Computed values

Q: What does PBEsol give for Sc2Al3BN6 in R3?
A: The hole conductivity effective mass (directional harmonic mean) is 3.088 m₀.

Q: What does PBEsol give for K3LuH2F4 in C2/m (remark: doubtful)?
A: The me* is 1.56 m₀.

Experiment gives ZnTe (F-43m) a band gap of 2.26 eV (298 K).
Task: estimate the LDA result for zinc blende ZnTe.
Answer: computed lowest direct band-gap energy E_dir 1.068 eV

Q: What does LDA give for VHf2Pt2S10 in P-3m1?
A: The magnetization M is 0.07 μB/atom.

Task: estimate the r2SCAN result for Hf2Sc4CuAu in Pmmm.
Answer: V/N 20.8 Å³/atom

Q: What does r2SCAN give for Zr2AgNiCu2In2 in P-4m2?
A: The E_f is -0.29 eV per atom.

As measured, As2Te3 (R-3m) has a bulk modulus of 37 GPa (295 K, synchrotron powder XRD in a diamond anvil cell).
Task: estimate the vdW-DF2 result for arsenic(III) telluride in C2/m (remark: doubtful: a label or description may not fit the structure that was computed).
Answer: compression modulus 24 GPa

Task: estimate the r2SCAN result for cuprous cyanide in P6mm (+2.4% (11-20) biaxial strain).
Answer: computed lowest direct band-gap energy E_dir 1.884 eV